First-principles data

Re3S5Te in Cm by BEEF-vdW => D(E) averaged from about 0.4 eV below to about 0.4 eV above E_F 0.530 states/eV per atom
Al₂Cu₂SeSTe₂ in C2, no. 5 by mTASK => calculated bandgap energy 1.95 eV
Pb₅S₄Se in R3̄m, no. 166 by HISS+SOC (remark: doubtful) => harmonic mean of the directional hole effective masses 0.079 m0
Mo2Zn2C in P63/mmc by HSE06 => calculated bandgap energy 0.00 eV
AgCu₂B in R3m, no. 160 by r²SCAN => atomic volume 12.0 Å^3/atom
Cu₂MgBaP₂ in P3̄m1, no. 164, biaxially strained by +1% in the (112̄0) plane, cell otherwise fixed by r2SCAN+SOC => calculated bandgap energy 0.00 eV
anti-Ruddlesden–Popper Bi₂Ca₄O, under +4.5% shear between [100] and [001] by PBEsol+D3(BJ) (remark: doubtful) => static k value 26.5
KSc2NbO6 in R3, on the lattice of KLu2NbO6 by DD-RSH-CAM => calculated bandgap energy 6.48 eV
Mg6ZnGa in Pm-3 by LDA => atomic volume 19.1 Å^3/atom
Al₃CoPt₂ in P4/mmm, no. 123 by r2SCAN+SOC => atomic volume 13.3 Å^3/atom
ZnCd₂MgTe₄ in Pmm2, no. 25 by HSE06 => calculated lowest direct band-gap energy E_dir 2.049 eV
NiAgP in F4̄3m, no. 216, lattice parameters set to CuNiP values by LDA => D(E) averaged from about 0.2 eV below to about 0.2 eV above E_F 0.516 states/eV per atom, ⟨v_F⟩ 7.168 10⁵ m/s, largest local magnetic moment (spin contribution) 0.000 Bohr magnetons
Sn₃S₅Se in P31m, no. 157, (0001) in-plane biaxial strain of -0.75% by r2SCAN+D3(BJ) => atomic volume 23.4 Å^3/atom
CaGa2S2Te2 in C2 by r2SCAN+D3(BJ)-ATM => atomic volume 28.5 Å^3/atom
tetragonal SiS₂ by r²SCAN => atomic volume 22.3 Å^3/atom; vs experimental value: volume 21.34 Å³/atom (diffraction)
TiRhBi in F-43m by LDA => lowest zone-centre optic mode frequency (negative when imaginary) 184.5 cm⁻¹
Cd2Hg2SeTe3 in P3m1 by r²SCAN => crystal density 6.666 g/cm3, average nearest-neighbour interatomic distance 2.774 Å, lattice parameter a 4.574 Å, c 14.95 Å, average distance from the Hg site to its 4 nearest neighbors 2.804 Å
NiRh₂MgC in P4/mmm, no. 123, (110) in-plane biaxial strain of -1.6% by HSE06 => D(E) averaged from about 0.2 eV below to about 0.2 eV above E_F 0.077 states/eV per atom, total energy per atom referenced to zero strain 7.614 meV atom⁻¹, mean in-plane stress σ_∥ (positive = tensile) -6.399 GPa
chalcopyrite MgSiAs₂ in I4̄2d, no. 122, (001) in-plane biaxial strain of +3% by r²SCAN => lowest zone-centre optic mode frequency (negative when imaginary) 89.31 cm⁻¹
Ga₄Ti₂Lu in I4/mmm, no. 139, +2.4% axial strain in the [001] direction by HSE12+SOC => D(E) averaged from about 0.2 eV below to about 0.2 eV above E_F 0.435 states/eV per atom, total energy per atom referenced to zero strain 4.251 meV atom⁻¹, axial stress under uniaxial loading (tensile positive) 3.115 GPa
CsRb5Au2Br4 in C2/m by r²SCAN => atomic volume 42.9 Å^3/atom
NbSc₃N₄ in Cmmm, no. 65 by PBEsol+DMFT => calculated bandgap energy 0.00 eV
ZrS in P4/nmm, no. 129, biaxially strained by +2% in the (001) plane, cell otherwise fixed by LDA => total energy per atom referenced to zero strain 15.18 meV atom⁻¹, mean in-plane stress σ_∥ (positive = tensile) 6.840 GPa
FeGe₂ in I4/mcm, no. 140 by r²SCAN (remark: without LO-TO splitting) => highest phonon wavenumber at q = 0 (without LO–TO splitting) 308 cm⁻¹
Al₂ScB₆ in P6/mmm, no. 191 by optB86b-vdW => calculated bandgap energy 0.00 eV
SnZnCuNaSe₄ in I4̄, no. 82 by r²SCAN => average electron effective mass 0.11 m0
LaLuAg2Cu2Zn6 in Imm2, -1.6% biaxial strain in the (010) plane by SevenNet-l3i5 (machine-learned potential) => lowest zone-centre optic mode frequency (negative when imaginary) 41.47 cm⁻¹
GaPdLa in C2/m, no. 12 by r2SCAN+rVV10 => formation energy -0.84 eV per atom
Pt₄Nb₃ in I4/mmm, no. 139 by PBEsol => atomic volume 16.3 Å^3/atom
PbPtZr in F4̄3m, no. 216 by PBEsol => average electron effective mass 0.78 m0
CaCsP in P4/nmm, no. 129 by HSE06 => calculated bandgap energy 2.40 eV
TaZr₂N₃ in Immm, no. 71 by MACE-MPA-0 (machine-learned potential) => lowest zone-centre optic mode frequency (negative when imaginary) -39.47 cm⁻¹